Computed values

Crystal	Symmetry	System	Theory	Result	experiment
rhombohedral scandium aluminate (ScAlO3)	R3c, #161	-	DFT-PBE	a-axis lattice constant 5.111 angstrom; unit cell dimension c 13.32 angstrom; theoretical density 3.964 g/cm3; mean nearest-neighbor separation 1.928 angstrom	ScAlO3 (perovskite, Pnma): density = 4.28 g/cm³
orthorhombic AsBrInTl	Fmmm, #69	-	DFT-PBEsol	a-axis lattice constant 7.053 angstrom; lattice parameter b 10.83 angstrom; unit cell dimension c 11.64 angstrom; theoretical density 7.082 g/cm3; mean nearest-neighbor separation 2.847 angstrom; minimum distance from As to its nearest neighbors 2.648 angstrom	-
orthorhombic Al2MgMn2Nd5	Cmcm, #63	-	DFT-PBE	a-axis lattice constant 14.41 angstrom; lattice parameter b 7.013 angstrom; unit cell dimension c 10.44 angstrom	-
ReS4W	-	free-standing 2D crystal, uniaxial strain of +1% in the sheet plane, transverse to the shortest primitive vector	DFT (LDA)	a-axis lattice constant 3.060 angstrom; lattice parameter b 5.468 angstrom; mean nearest-neighbor separation 2.367 angstrom; thickness t measured between outermost atomic centres 3.274 angstrom; minimum distance from S to its nearest neighbors 2.353 angstrom; maximum first-shell bond length around sulfur 2.433 angstrom	-
monoclinic CdIn4Se8Zn	C2, #5	-0.5% axial strain in the [001] direction	DFT (r2SCAN)	a-axis lattice constant 8.243 angstrom; lattice parameter b 11.72 angstrom; unit cell dimension c 8.215 angstrom; theoretical density 5.311 g/cm3; mean nearest-neighbor separation 2.562 angstrom; minimum distance from Se to its nearest neighbors 2.485 angstrom	-
monoclinic Hf2O8TiV	Cm, #8	-	DFT (r2SCAN)	a-axis lattice constant 12.52 angstrom; lattice parameter b 3.866 angstrom; unit cell dimension c 6.724 angstrom; theoretical density 6.192 g/cm3; mean nearest-neighbor separation 1.888 angstrom; interaxial angle β in the conventional cell 105.8 °	-
MoReSe4	P-6m2	at 3 GPa	rev-vdW-DF2	a-axis lattice constant 3.251 angstrom; unit cell dimension c 12.53 angstrom; theoretical density 8.661 g/cm3; mean nearest-neighbor separation 2.528 angstrom; minimum distance from Se to its nearest neighbors 2.527 angstrom; maximum first-shell bond length around selenium 2.530 angstrom	-
IrCo	Pm	-3% biaxial strain in the (010) plane	DFT-PBE	a-axis lattice constant 4.434 angstrom; lattice parameter b 2.718 angstrom; unit cell dimension c 6.173 angstrom; theoretical density 16.82 g/cm3; mean nearest-neighbor separation 2.484 angstrom; minimum distance from Co to its nearest neighbors 2.456 angstrom	-
monoclinic silver carbonate	-	(100)-plane biaxial strain: +4.5%	DFT-PBEsol	a-axis lattice constant 3.074 angstrom; lattice parameter b 10.02 angstrom; unit cell dimension c 5.179 angstrom; theoretical density 5.876 g/cm3; mean nearest-neighbor separation 1.595 angstrom; minimum distance from Ag to its nearest neighbors 2.198 angstrom	Ag2CO3 (P21/m): a = 4.852, b = 9.553, c = 3.255 Å (diffraction structure refinement, on the paper's own axes); unstrained Ag2CO3 (P21/m): density = 6077 kg/m³ (298 K)
tetragonal Ba2NbO6Sc	P4/mmm, #123	(001)-plane biaxial strain: +3%	DFT-PBEsol	a-axis lattice constant 4.222 angstrom; unit cell dimension c 8.135 angstrom; theoretical density 5.824 g/cm3; mean nearest-neighbor separation 2.196 angstrom; minimum distance from Nb to its nearest neighbors 1.916 angstrom; maximum first-shell bond length around niobium 2.111 angstrom	-
Dy2NiAl7	I41md	-	DFT-PBE	a-axis lattice constant 5.878 angstrom; unit cell dimension c 21.75 angstrom	-
tetragonal Be2PtRu	P4/mmm, #123	-	DFT-PBEsol	a-axis lattice constant 2.772 angstrom; unit cell dimension c 5.619 angstrom; theoretical density 12.08 g/cm3; mean nearest-neighbor separation 2.398 angstrom; minimum distance from Be to its nearest neighbors 2.384 angstrom; maximum first-shell bond length around beryllium 2.906 angstrom	-